First-principles data

| compound | space group | case | lab value | theory | remark | volume [A^3/atom] |
|---|---|---|---|---|---|---|
| delafossite AgInO2 | - | -3% axial strain in the [11-20] direction | unstrained AgInO2 (R-3m): volume 14.63 Å³/atom (diffraction) | GGA-PBEsol | - | 14 |
| HfMoN | P4/nmm | - | - | LAK | - | 13 |
| Ga3Si4Zn | No. 44 | - | - | GGA-PBEsol | - | 16 |
| FeV | No. 221 | - | volume 12.32 Å³/atom (diffraction) | PET-OMat-S (machine-learned potential) | - | 12 |
| KRb3Pt2H4 | P-4m2 | -2.4% uniaxial strain along [100] | - | PET-MAD-S 1.6 (machine-learned potential) | - | 25 |
| AsCu3Fe3Sb2 | No. 174 | - | - | PET-OMat-S (machine-learned potential) | not the ground state | 16 |
| CdSSb4Tl4 | No. 160 | - | - | HSE | - | 35 |
| ILaO4Sc2 | No. 123 | - | - | MACE-MPA-0 (machine-learned potential) | - | 18 |
| GaMo6Pt | No. 200 | - | - | PET-OMat-S (machine-learned potential) | - | 16 |
| palmierite-type O8Sr3V2 | - | - | volume 14.10 Å³/atom (diffraction) | PET-MAD-S 1.6 (machine-learned potential) | - | 14 |
| SeTeZr | No. 12 | +1.6% axial strain in the [100] direction | - | r2SCAN+rVV10 | - | 29 |
| InSe2 | C2/m | - | - | r2SCAN+rVV10 | - | 26 |